Calculated properties

Formula  Symmetry  Case  Theory  Remark  Result  experiment
In3BiTe  P21/m  (010) face, 4.7 Å film  DFT-HSE06  doubtful  work function φ 4.1 eV  -
NbVAu10  C2/m  -  PBEsol+SOC  not the ground state  max. atomic spin moment m_s 2.232 Bohr magnetons; largest magnitude of the atomic orbital moment μ_L 0.096 Bohr magnetons  -
TaWMo2  Imm2  (010) face, 6.7 Å film  HISS  doubtful: it includes the strain energy of another functional's geometry  specific surface energy 3.7 J/m2  -
Zr2N2S  P-3m1  -  HISS  -  calculated E_g 1.9 eV  Zr2N2S (P63/mmc): optical gap = 2.9 eV (film, nanostructure, 99 nm, ellipsometry)